{"formula": "W2Tl2BaO8", "sg": "R-3m, No. 166", "xc": "DD-RSH-CAM", "theoretical band-gap energy [eV]": 6.1}
{"formula": "GeSiO4", "sg": "Pmmm", "xc": "evGW0@r2SCAN", "theoretical band-gap energy [eV]": 6.5}
{"formula": "LiAlO2", "sg": "I41/amd", "case": "(110) surface, 5.5 Å film", "xc": "DFT-PBEsol", "theoretical band-gap energy [eV]": 3.8}
{"formula": "Zn2CaSi2", "sg": "I4/mmm, No. 139", "xc": "vdW-DF3-opt2", "theoretical band-gap energy [eV]": 0.0}
{"formula": "α-GaBr2", "sg": "Pnna", "case": "(001) surface, 15.0 Å film", "xc": "DFT-HSE06", "theoretical band-gap energy [eV]": 4.1}
{"formula": "TiZr2GeO8 (010)", "sg": "Imm2, No. 44", "case": "9.9-Å-thick slab", "xc": "HISS", "theoretical band-gap energy [eV]": 4.2}
{"formula": "Fe2YLaCGe2", "sg": "Cm, No. 8", "xc": "PBEsol+DMFT", "theoretical band-gap energy [eV]": 0.0}
{"formula": "Ti4Co", "sg": "I4/m", "case": "(100) surface, 3.5 Å film", "xc": "BLYP", "theoretical band-gap energy [eV]": 0.0}
{"formula": "scheelite VScO4 (101)", "case": "4.4-Å-thick slab", "xc": "DFT-PBEsol", "theoretical band-gap energy [eV]": 3.2, "measured": "bulk VScO4 (I41/amd): optical gap = 3.49 eV (77 K, lowest band of the luminescence excitation spectrum)"}
{"formula": "NiPtF2 (11-20)", "sg": "R-3m, No. 166", "case": "7.0-Å-thick slab", "xc": "PBEsol+SOC", "theoretical band-gap energy [eV]": 0.0}
{"formula": "GaGe2Bi", "sg": "I-42d", "case": "(110) surface, 10.6 Å film", "xc": "HSEsol", "theoretical band-gap energy [eV]": 0.0}
{"formula": "AuTa", "case": "(101)-oriented film, roughly 12 Å in thickness, a {111} face of the cubic parent, outermost tantalum substituted with niobium", "xc": "rev-vdW-DF2", "theoretical band-gap energy [eV]": 0.0}